First-principles data

| Compound | Space group | System | Theory | Remark | V/N [A^3/atom] | experiment |
|---|---|---|---|---|---|---|
| CuBa2O2F | R-3m | - | r²SCAN+D3(BJ)-ATM | - | 21.2 | - |
| Y2CuZnP2O2 | P-4m2 | - | r2SCAN | - | 15.9 | - |
| Al4MgSr | P6/mmm | under uniaxial strain of +1% in the [11-20] direction | PBEsol | doubtful: the k-mesh, or the interpolation on it, may be too coarse | 22.0 | - |
| Ca3SrO4 | Cmmm | - | PBEsol | - | 14.5 | - |
| CuRhTi | C2/c | - | rMS-RPBEl | - | 13.9 | - |
| MgBaPF | P4/nmm | - | AM05 | - | 21.8 | - |
| TaInSr2O6 | C2/m | - | AM05 | - | 13.4 | volume 13.61 Å³/atom (diffraction) |
| AlZnBO4 | I-4 | - | LDA+U | - | 9.5 | - |
| Al6SbAs5 | Cm | - | r2SCAN | - | 24.8 | - |
| AlB3Sb2As2 | Cm | - | PET-OMAD-S (machine-learned potential) | - | 17.8 | - |
| RuYNaH6 | F-43m | - | PBEsol | - | 9.3 | - |
| Zn3MgSe2Te2 | P3m1 | - | vdW-DF2 | - | 29.8 | - |
| AlCuIr2 | Fm-3m | - | MACE-MPA-0 (machine-learned potential) | - | 13.4 | - |
| ordered Mg0.5Cd0.5O | R-3m | biaxial ε∥ = +0.8%, (0001) plane | PBEsol+D3(BJ) | - | 11.0 | - |
| NbZrSc2Ge2 | P-4m2 | - | PBEsol | - | 19.3 | - |
| Al3La2Si | Pmm2 | - | SevenNet-0 (machine-learned potential) | - | 24.0 | - |